Simulation summary

Formula & Space group & System & Theory & Remark & Result & measured \\
\hline
monoclinic Mg$_8$Pt$_4$Pd$_2$ZnIn & P2/m & - & hybrid DFT (HSE06) & - & mean density of states in a window of roughly ±0.4 eV centred on E$_F$ 0.272 states/eV per atom & - \\
orthorhombic La$_4$Au$_3$Pb & Pmm2 & constrained to the La$_4$Au$_3$Ge lattice & DFT (PBEsol) & - & Debye temperature Θ$_D$ from the average sound velocity 119.1 K & - \\
Al5GaN5As & P1 & -1.2% biaxial strain in the (001) plane & PET-MAD-S 1.6 (machine-learned potential) & - & strain-induced change in total energy 3.556 meV per atom; avg. in-plane stress (+ = tension) -3.891 GPa & - \\
trigonal Cd$_5$ZnSSe$_5$ & P3m1 & (0001)-plane biaxial strain: -1% & Stillinger-Weber (force field) & - & strain-induced change in total energy 2.064 meV per atom; avg. in-plane stress (+ = tension) -1.279 GPa & - \\
Ba2MgF6 & I4/mmm & +2.25% shear strain between [001] and [100] & DFT (PBEsol) & - & strain-induced change in total energy 0.839 meV per atom; shear stress component 0.818 GPa & - \\
monoclinic Y$_5$Si$_2$O$_{12}$ & C2/m & constrained to the Y$_5$Ge$_2$O$_{12}$ lattice & BEEF-vdW & - & mean density of states in a window of roughly ±0.4 eV centred on E$_F$ 0.608 states/eV per atom & - \\
monoclinic CdMnS$_2$ & Cm & (100) biaxial strain, ε$_∥$ = +1%, ε$_⊥$ = 0 & DFT (PBEsol) & - & highest spin magnetic moment among all atomic sites 4.118 Bohr magnetons; strain-induced change in total energy 1.751 meV per atom; avg. in-plane stress (+ = tension) 1.343 GPa & - \\
trigonal Sc$_3$As$_2$S & P$\bar{3}$m1 & - & MS1 & - & mean density of states in a window of roughly ±0.2 eV centred on E$_F$ 0.289 states/eV per atom & - \\
Cs2KMoBrCl5 & I4mm & - & DFT (r2SCAN) & - & magnetization M 0.30 μB/atom & - \\
rhombohedral Sr$_2$NCl & R$\bar{3}$m & constrained to the Ca$_2$NCl lattice & DFT (r2SCAN) & - & mean nearest-neighbor separation 2.587 Å; mean bond length between the Sr site and its 3 nearest neighbours 2.484 Å & - \\
monoclinic FePdNi & C2/m & - & hybrid DFT (HSE06) & doubtful: it relaxed to a cell whose proportions differ from the given one's by over 8% & E$_f$ -0.31 eV atom⁻¹ & - \\
monoclinic C$_8$H$_{32}$B$_6$CrO$_2$ & P2$_1$/c & - & DFT (r2SCAN) & not the ground state; doubtful: the run may have ended in a false, metastable or unconverged electronic or spin state & highest spin magnetic moment among all atomic sites 1.989 Bohr magnetons & - \\
trigonal Ta$_2$MoSe$_4$Te$_2$ & P3m1 & - & rVV10 & - & average volume per atom 24.7 A^3/atom & - \\
MoRuIrO6 & P-3m1 & at 2 GPa & DFT (PBEsol) & - & average volume per atom 9.5 A^3/atom & - \\
tetragonal CrRh$_2$Sn & I4/mmm & - & rSCAN & - & mean density of states in a window of roughly ±0.4 eV centred on E$_F$ 0.472 states/eV per atom; highest spin magnetic moment among all atomic sites 2.908 Bohr magnetons & - \\
Cu2HgGeS2Te2 & Fmm2 & - & PET-OMAD-S (machine-learned potential) & - & B$_0$ 59 GPa & - \\
beta-Li$_3$PO$_4$ & Pmn2$_1$ & uniaxial [100] strain of -3%, laterally clamped & evGW@r²SCAN & - & theoretical band gap E$_g$ 10.38 eV & unstrained Li3PO4 (Pnma): optical gap 8.16 eV (single crystal, 293 K, optical absorption edge at K = 100 cm-1) \\
Cs2InBiBr6 & Fm-3m & - & BEEF-vdW & - & average volume per atom 44.3 A^3/atom & - \\
tetragonal NiPdAuZn$_3$ & I4/mmm & (110) biaxial strain, ε$_∥$ = +1.5%, ε$_⊥$ = 0 & hybrid DFT (HSE06) & - & theoretical band gap E$_g$ 0.00 eV & - \\
tetragonal NiAgGa$_4$ & P4/mmm & ε_[001] = -3%, uniaxial & PET-OMat-S (machine-learned potential) & - & average volume per atom 17.6 A^3/atom & - \\
monoclinic C$_4$H$_{21}$NO$_6$ & P2$_1$/m & - & r²SCAN+D3(BJ) & - & conduction-band effective mass 0.86 m_0 & - \\
wolframite-type MgWO4 & P2/c & -0.5% uniaxial strain along [010] & SCAN & - & average volume per atom 10.8 A^3/atom & unstrained MgWO4 (P2/c): volume 10.98 Å³/atom (diffraction) \\
orthorhombic YAlO$_3$ & Pnma & (001)-plane biaxial strain: -0.5% & DFT (PBEsol) & - & conduction-band effective mass 1.51 m_0 & - \\
tetragonal InGaAlTe$_4$ & P$\bar{4}$ & P$\bar{4}$-ordered, unlike-pair fraction 67% & DFT (PBEsol) & - & mean density of states in a window of roughly ±0.4 eV centred on E$_F$ 0.320 states/eV per atom & - \\